La8Sn5Pb [I-4] was studied in WC, where its average volume per atom equals 32.8 Å^3/atom.
hcp Ti was studied in DFT-LDA, where its average volume per atom equals 16.0 Å^3/atom. In experiments on Ti (P63/mmc), the volume is 17.66 Å³/atom (diffraction).
monoclinic HfO2 [#14] was studied in CHGNet 0.3.0 (machine-learned potential), where its average volume per atom equals 11.7 Å^3/atom. In the lab, it shows a volume of 11.53 Å³/atom (diffraction).
ordered Ga0.2Al0.8P0.2As0.8 [#160] was studied in PBEsol+D3(BJ)-ATM, where its average volume per atom equals 21.8 Å^3/atom.
1T-PtSe2 [#164] was studied in PBE+D3(BJ), where its average volume per atom equals 19.7 Å^3/atom. When it is measured, the volume is 20.18 Å³/atom (diffraction).
ordered In0.25Ga0.75Sb [#215] was studied in DFT-LDA, where its average volume per atom equals 29.3 Å^3/atom.
Within PET-OMat-S+D3(BJ) (machine-learned potential), ordered Cd0.5Zn0.5AsS3 [#5] is found to have an average volume per atom of 21.7 Å^3/atom.
Within r2SCAN meta-GGA, ordered LaB2O4Br0.5Cl0.5 [#1] is found to have an average volume per atom of 13.8 Å^3/atom.
Co2 Ge2 Pt3 Ru2 Si2 [#156] was studied in DFT (PBEsol), where its average volume per atom equals 14.4 Å^3/atom.
Within r2SCAN+rVV10, ordered W0.5Mo0.5Se0.5Te1.5 [#156] is found to have an average volume per atom of 24.4 Å^3/atom.
Within PET-MAD-S 1.6 (machine-learned potential), beta-Ge3N4 is found to have an average volume per atom of 12.3 Å^3/atom.
Within r2SCAN meta-GGA, Ag1 Ga1 Mg2 S4 [#31] is found to have an average volume per atom of 22.1 Å^3/atom.
cubic AlP was studied in vdW-DF-C09, where its average volume per atom equals 20.9 Å^3/atom.
ZrTiSi2 [Pmn21] was studied in DFT-LDA, where its average volume per atom equals 15.5 Å^3/atom.
Within PET-OMat-S (machine-learned potential), L10 NiFe is found to have an average volume per atom of 11.2 Å^3/atom. As measured, it has a volume of 11.49 Å³/atom (diffraction).
Within r2SCAN+D3(BJ), ordered Hf0.5Ti0.5SSe [#10] is found to have an average volume per atom of 22.2 Å^3/atom.
alpha-GeTe [#160] was studied in MACE-MPA-0 (machine-learned potential), where its average volume per atom equals 28.6 Å^3/atom. In experiments on GeTe (Fm-3m), the volume is 26.81 Å³/atom (diffraction).
ordered Ga0.25Al0.75As0.5Sb0.25P0.25 [#6] was studied in SevenNet-0 (machine-learned potential), where its average volume per atom equals 24.1 Å^3/atom.
As1 Ga1 In1 N1 [#156] was studied in PET-MAD-S 1.6 (machine-learned potential), where its average volume per atom equals 19.0 Å^3/atom.
Within MACE-MPA-0+D3(BJ) (machine-learned potential), Al3 As4 Ga2 In1 P2 [#1] is found to have an average volume per atom of 22.7 Å^3/atom.
Hf1 O4 Si1 [#65] was studied in SevenNet-l3i5 (machine-learned potential), where its average volume per atom equals 10.3 Å^3/atom. Experiment gives Hf1 O4 Si1 (I41/amd) a volume of 10.73 Å³/atom (diffraction).
ordered Sn0.25Ge0.25Si0.5O2 [#71] was studied in vdW-DF, where its average volume per atom equals 10.0 Å^3/atom.
Within MACE-MPA-0 (machine-learned potential), Fe6 Ge3 Si3 Zr1 [#156] (remark: not the ground state) is found to have an average volume per atom of 13.1 Å^3/atom.
Within MEAM (force field), Co3 Mn1 [#123] is found to have an average volume per atom of 11.2 Å^3/atom.